Calculated properties

[hybrid DFT (HSE06)] pyrochlore Lu2V2O7 (space group Fd-3m, no. 227), magnetic ordering: ferromagnetic: largest local magnetic moment (spin contribution) = 1.002 Bohr magnetons [experiment: Lu2V2O7 (Fd-3m): ordered moment 0.95 μB (powder, for V, 5 K, SQUID saturation moment per V)]
[hybrid DFT (HSE06)] Mg4CuO5 (space group I4/m, no. 87): largest local magnetic moment (spin contribution) = 0.771 Bohr magnetons
[AM05] Rh2MnIn (space group P4/mmm, no. 123), UUD spin structure: largest local magnetic moment (spin contribution) = 3.559 Bohr magnetons, E − E(FM start) = 28.23 meV per Mn atom
[DFT (PBEsol)] VBr3, atomically thin sheet, with the lattice vectors of VCl3: largest local magnetic moment (spin contribution) = 1.711 Bohr magnetons
[HSE12] Cs2FeBrF6 (space group I4/mmm, no. 139): largest local magnetic moment (spin contribution) = 4.362 Bohr magnetons
[DFT (PBEsol)] CsMnBr3 (space group P6_3/mmc, no. 194), biaxially strained by +2% in the (0001) plane (remark: not the ground state): largest local magnetic moment (spin contribution) = 4.371 Bohr magnetons, magnetocrystalline anisotropy energy (MAE, easy axis positive) = -0.027 meV atom⁻¹, magnetocrystalline anisotropy energy density (positive for an easy axis) = -0.131 MJ/m³, μ_orb of the most magnetic element = 0.012 Bohr magnetons, energy relative to the unstrained structure = 2.312 meV atom⁻¹, mean in-plane stress σ∥ (positive = tensile) = 0.593 GPa [experiment: unstrained CsMnBr3 (P63/mmc): ordered moment 3.3 μB (for Mn, neutron diffraction)]
[DFT (r2SCAN)] Fe2InTaO6 (space group R3) (remark: doubtful: differences from other cells or methods may come from unequal k-meshes, smearings or other settings): largest local magnetic moment (spin contribution) = 3.525 Bohr magnetons
[optB86b-vdW] C6H18Cr2N12 (space group R-3): largest local magnetic moment (spin contribution) = 2.907 Bohr magnetons
[PBE0] fergusonite GdNbO4, -1% [010] uniaxial strain: largest local magnetic moment (spin contribution) = 6.940 Bohr magnetons
[DFT (r2SCAN)] MnHgBr2 (space group C2/m, no. 12): largest local magnetic moment (spin contribution) = 4.474 Bohr magnetons
[LAK] Cs2RuCl2Br4 (space group I4/mmm, no. 139): largest local magnetic moment (spin contribution) = 1.604 Bohr magnetons
[DFT (r2SCAN)] Pb2CoTeO6 (space group R-3, no. 148), +1.2% [0001] uniaxial strain: largest local magnetic moment (spin contribution) = 2.696 Bohr magnetons, energy relative to the unstrained structure = 0.909 meV atom⁻¹, axial stress under uniaxial loading (tensile positive) = 2.056 GPa [experiment: Pb2CoTeO6 (P21/c): ordered moment 2.43 μB (for Co, at 5 K, by neutron diffraction, on a powder)]
[B3PW91] Mg2MnCl6 (space group C2/m, no. 12), alternating spin-up and spin-down (110) planes: largest local magnetic moment (spin contribution) = 4.546 Bohr magnetons
[PBE+U] Ba2CaV2O7 (space group Cmc21): largest local magnetic moment (spin contribution) = 0.980 Bohr magnetons
[DFT-LDA] MnGa2Se4 (space group I-4, no. 82), +1% [001] uniaxial strain: largest local magnetic moment (spin contribution) = 4.240 Bohr magnetons [experiment: unstrained MnGa2Se4 (I-4): ordered moment 4.8 μB (for Mn, neutron powder diffraction at 4.2 and 3 K)]
[hybrid DFT (HSE06)] CoS2O7 (space group P-1, no. 2): largest local magnetic moment (spin contribution) = 2.767 Bohr magnetons